Simulation summary

tetragonal Fe-Ni compound Fe4Ni [No. 139] by MEAM (force field) -> incompressibility 171 GPa; vs experiment: Fe0.8Ni0.2 (alloy, ε (hcp), P63/mmc): bulk modulus 171.8 GPa (high-pressure phase, extrapolated to zero pressure, diamond-anvil XRD)
tetragonal strontium barium ruthenium oxide (SrBaRu2O6) [No. 123] by DFT-PBEsol -> average volume per atom 12.3 Å³ per atom
orthorhombic lead titanium vanadium selenide (Pb2TiVSe6) [No. 25] by DFT-r2SCAN -> total DOS at the Fermi energy 0.126 states/eV per atom, spin polarization around the Fermi energy 51.02 %, largest on-site spin moment 1.126 Bohr magnetons
trigonal Ag-Au-Al compound Ag2AuAl [No. 156], P = 2.5 GPa by DFT-PBEsol (remark: doubtful) -> Fermi velocity averaged over the Fermi surface 10.98 10⁵ m/s
trigonal cadmium zinc sulfide (CdZn2S3) [No. 156] by DFT-PBE -> calculated energy gap 1.40 eV
SnGe2O6 [C222], at 8 GPa by SevenNet-0 (machine-learned potential) -> average volume per atom 12.6 Å³ per atom
tetragonal Ti4LaCa2LiO12 [No. 139] by AM05 (remark: doubtful: it includes the strain energy of another functional's geometry) -> heat of formation -3.16 eV per atom
monoclinic magnesium cadmium zinc oxide (Mg2CdZnO4) [No. 12], (100) biaxial strain, ε = +2% by HSE06+D3(BJ)-ATM (remark: doubtful: it includes the strain energy of another functional's geometry) -> energy relative to the unstrained structure 14.65 meV atom⁻¹
hexagonal SrKCO3F [No. 187], +3% uniaxial deformation along [0001] by DFT-PBEsol -> lowest zone-center optical phonon frequency (negative if imaginary) 71.37 cm⁻¹, direction-averaged optical dielectric constant 2.351, long-wavelength index of refraction (isotropic average) 1.533, birefringence (n_e − n_o) -0.123; vs experiment: unstrained SrKCO3F (P-6m2): size of the birefringence 0.1049 (at 1064 nm, refractive indices measured at five wavelengths)
Te-I, sheared by +2.25% between the [1-100] and [11-20] axes by PBEsol+D3(BJ) (remark: without LO-TO splitting) -> ω_max(Γ) 129 cm⁻¹; vs experiment: unstrained Te (hexagonal (trigonal) tellurium, P3121): highest zone-centre phonon 141.1 cm⁻¹ (Raman)
monoclinic PbTeO3 [No. 11], +2% uniaxial deformation along [010] by SevenNet-0 (machine-learned potential) -> average volume per atom 18.1 Å³ per atom; vs experiment: unstrained PbTeO3 (C2/c): volume 17.79 Å³/atom (diffraction)
PbSe [Fm-3m], on the lattice of SnSe by DFT-PBEsol -> isotropic aggregate V_P 3.662 km/s, polycrystalline transverse sound velocity 1.960 km/s, elastic Debye temperature θ_D 219.5 K; vs experiment: unstrained PbSe (Fm-3m): longitudinal speed of sound 3200 m/s (300 K, ultrasonic pulse-echo), transverse speed of sound 1.75 km/s (300 K, ultrasonic pulse-echo); unstrained PbSe (cubic, Fm-3m): Debye temperature 138 K (single crystal)